Simulation summary

Task: estimate the PBEsol+D3(BJ) result for a sheet of InSe (space group R3m) (3 layers).
Answer: EA 4.63 eV
As measured, InSe (layered, R3m) has an electron affinity of 4.45 eV (few layers).

Task: estimate the PBEsol result for the (100) face of tetragonal hafnium dioxide (thickness t = 5.4 Å).
Answer: EA 2.10 eV
In experiments on HfO2 (phase not stated), the electron affinity is 2.7 eV.

Task: estimate the r²SCAN result for the (11-20) surface of SnGe3 (space group P3m1) (6.2 Å film, hydrogen-capped).
Answer: EA 3.08 eV

Task: estimate the HSE06@PBE result for the (100) surface of monoclinic AlGaO3 (space group C2/m) (5.9 Å film).
Answer: EA 3.55 eV